DFT results

DFT-PBEsol run on N7Ti4V3 (space group C2/m, no. 12) finished: DOS near E_F (about ±0.4 eV) = 0.485 states/eV per atom
DFT-r2SCAN run on ordered CdSe0.5Te0.5 (space group Ima2, no. 46) finished: mass per unit volume = 5.597 g/cm3, average nearest-neighbor distance = 2.708 angstrom, cell parameter a = 8.975 angstrom, unit cell dimension b = 8.976 angstrom, lattice constant c = 12.71 angstrom
optB88-vdW run on LaNO2Zr (space group I2_12_12_1, no. 24) finished: computed direct gap E_g,dir = 2.426 eV; vs lab value: LaNO2Zr (Pnma): band gap 2.8 eV
DFT-PBEsol run on Li2CdPb (space group Fm-3m) finished: DOS near E_F (about ±0.2 eV) = 0.325 states/eV per atom